Simulation summary

Task: estimate the LDA result for BiCe2O6Ru (P4/mmm) (remark: doubtful: it includes the strain energy of another functional's geometry).
Answer: ΔEf -1.92 eV atom⁻¹

Experimentally, TaSe2 (P63/mmc) has a plasma energy of 0.746 eV (single crystal, along c, polarised reflectivity).
Task: estimate the PBE+D3(BJ) result for 3R-tantalum(IV) selenide (remark: doubtful).
Answer: bare c-axis plasma frequency ωp,c 1.312 eV

Task: estimate the HSE06@PBE result for O6TeW (P4mm).
Answer: theoretical minimum direct band gap 3.201 eV

In experiments on HfO2 (P21/c), the smallest direct gap is 5.61 eV (monoclinic, powder, 300 K, diffuse reflectance).
Task: estimate the PBE result for monoclinic hafnium dioxide.
Answer: theoretical minimum direct band gap 4.249 eV

Q: What does r2SCAN+D3(BJ)-ATM give for O3P4S3 (C2)?
A: The atomic volume is 18.8 Å^3/atom.

In the lab, unstrained InP (F-43m) shows a hole mass of 0.4 m_e (298 K).
Task: estimate the PBE+D4 result for indium(III) phosphide (InP) (+2% (001) biaxial strain).
Answer: directionally averaged hole effective mass (harmonic mean) 0.090 mₑ, total energy per atom referenced to zero strain 5.180 meV atom⁻¹ and ⟨σ∥⟩ (tension positive) 1.598 GPa

Q: What does PBE give for As2GaIn2N (Imm2)?
A: The largest In–ligand distance in the first coordination shell is 2.199 Å.

Task: estimate the AM05 result for orthorhombic Tl2201 (Cmce).
Answer: D(E) averaged from about 0.4 eV below to about 0.4 eV above EF 0.144 states/eV per atom

Task: estimate the PBE+D3(BJ) result for CHf2S2 (I4/mmm).
Answer: atomic volume 19.7 Å^3/atom

Task: estimate the PBEsol result for a sheet of WRe2S3Se3 (-2% biaxial strain in its plane) (remark: doubtful).
Answer: conduction band minimum below the vacuum level 4.26 eV

Q: What does SevenNet-l3i5 (machine-learned potential) give for SnSTe (P-6m2) (remark: doubtful: it includes the strain energy of another functional's geometry)?
A: The ΔEf is 0.04 eV atom⁻¹.

Q: What does HSE06@PBE give for In2SSe (P-6m2)?
A: The theoretical electronic band gap is 1.09 eV.